Calculated properties

According to r2SCAN+rVV10, Cu3Au-type Ni3Pt ((001) in-plane biaxial strain of +1%) has a cell volume per atom of 11.9 A^3/atom.
According to r2SCAN0, Ga2S2Te (I41md) has a cell volume per atom of 25.6 A^3/atom.
At the rigid-ion Morse (force field) level, delafossite copper aluminum oxide (R-3m, rhombohedral) (+2% axial strain along [0001] at fixed cross-section) shows an energy relative to the unstrained structure of 8.824 meV/atom and a σ_uniaxial (tensile > 0) of 13.82 GPa.
At the DFT-LDA level, Al2Ga5PAs6 (R3m, rhombohedral) shows a conduction-band effective mass of 0.05 mₑ.
At the r2SCAN meta-GGA level, chalcopyrite magnesium silicon phosphide (I-42d, tetragonal) (ε_[100] = +3%, uniaxial) (remark: without LO-TO splitting) shows an ω_max(Γ) of 482 1/cm.
According to r2SCAN meta-GGA, BiCaO3 (R3, rhombohedral) (at 15 gigapascals) (remark: without LO-TO splitting) has an ω_max(Γ) of 680 1/cm.
At the HISS level, calcium fluoride (Fm-3m, cubic) (ε_[110] = +2%, uniaxial) shows a calculated direct band gap of 10.80 eV. Experiment gives unstrained CaF2 (Fm-3m) a smallest direct gap of 12.1 eV (far-UV reflectance).
At the r2SCAN meta-GGA level, Al2Cs2P2S (C2/m, monoclinic) shows a unit-cell parameter a of 13.09 angstrom, a unit cell dimension b of 3.973 angstrom, a c of 8.768 angstrom, a ρ of 3.511 g cm⁻³, a ⟨d_NN⟩ of 2.636 angstrom and an angle β between the conventional lattice vectors a and c of 120.8 deg.